SevenNet-l3i5 (machine-learned potential) gives the Ni-Ag-Cu-Sn compound Ni4AgCuSn2 in P4/mmm, #123 (remark: doubtful: it relaxed to a cell whose proportions differ from the given one's by over 8%) an elastic constant C44 of 55.82 GPa. PBE predicts that α-quartz GeO2 in P3_221, #154 has an E_f of -1.6 eV atom⁻¹. In the lab, it shows a formation enthalpy of -550 kJ/mol (298 K, thermochemical tables). WC gives a 2D sheet of Sn3S2Te2Se2 (remark: doubtful: it includes the strain energy of another functional's geometry) an enthalpy of mixing from the two-dimensional end members Sn3S2Se4 and Sn3S2Te4 of the same structure type of -7.320 meV per atom. rVV10 gives the (100) surface of TaSiAs in P4/nmm (7.0 Å film) (remark: doubtful: it includes the strain energy of another functional's geometry) a surface formation energy of 2.0 J m-2. HSE06 gives the neutral point defect Va(Bi) in Bi2O2S in I4/mmm, #139 (25-atom cell) a theoretical maximum bandgap in the neighbourhood of the Fermi energy of 1.590 eV, a theoretical occupied-unoccupied gap of 0.000 eV, a M_tot per cell of 3 μB and a largest local magnetic moment (spin contribution) of 0.351 μB. PBE predicts that BiSbSeTe2 in Cm has an electron band mass of 0.11 m_0. PBE gives a (111) surface slab of rubidium sulfide (Rb2S) (about 9 Å thick, with Na for the outermost Rb) an E_vac − E_CBM of 2.5 eV. PBEsol predicts that tungsten aluminum nitride (WAlN2) in P3m1, #156 has an elastic constant C13 of 163.1 GPa, an elastic constant C33 of 580.0 GPa, an elastic constant C44 of 70.45 GPa, a polycrystalline Poisson's ratio ν (Hill average) of 0.323, a speed of sound (longitudinal, polycrystalline) of 6.604 km/s and a polycrystalline transverse sound velocity of 3.380 km/s. PET-OMat-S (machine-learned potential) predicts that rock-salt CsBr in Fm-3m has a K_0 of 11 GPa. Experiment gives CsBr (Pm-3m) a bulk modulus of 15.8 GPa. RPBE predicts that the (100) surface of W2MoSi6 in C2/m (11.7 Å film) (remark: doubtful: it includes the strain energy of another functional's geometry) has a surface formation energy of 2.4 J m-2. PBE predicts that the (11-20) facet of magnesium zinc oxide (MgZnO2) in R-3m, #166 (7.6 Å film) has an E_vac − E_CBM of 3.9 eV. PBE gives the (100) surface of Ta2NbAl9 in C2/m (6.8 Å film) (remark: doubtful: it includes the strain energy of another functional's geometry) a surface formation energy of 1.8 J m-2.